* HfO6PbSr2 [P4/mmm]: SevenNet-l3i5 (machine-learned potential) K0 132 GPa
* CoNiRu [I4mm]: PET-OMat-S (machine-learned potential) K0 187 GPa
* B2 MgPd: PBEsol K0 105 GPa
* RuSi [P2_13], using the CoSi cell parameters: MACE-MPA-0 (machine-learned potential) K0 468 GPa
* Mg6O7Zn [C2/m]: SevenNet-l3i5 (machine-learned potential) K0 143 GPa
* BaO6Ru2Sr [P4/mmm]: SevenNet-l3i5 (machine-learned potential) K0 161 GPa
* AlLa2O6Sc [P2_1/c]: MACE-MPA-0 (machine-learned potential) K0 173 GPa
* MgGeO3 [R-3], on the lattice of MgTiO3: PBE K0 135 GPa; vs experiment: unstrained MgGeO3 (ilmenite, R-3): bulk modulus 187 GPa
* InN4Sc3 [Pm-3m]: PBE K0 188 GPa
* AsO8SbV2 [P1]: PET-OMat-S (machine-learned potential) K0 52 GPa
* In3P2Sb [C222]: PET-MAD-S 1.6 (machine-learned potential) K0 56 GPa
* BiKMg [P4/nmm]: PBEsol K0 22 GPa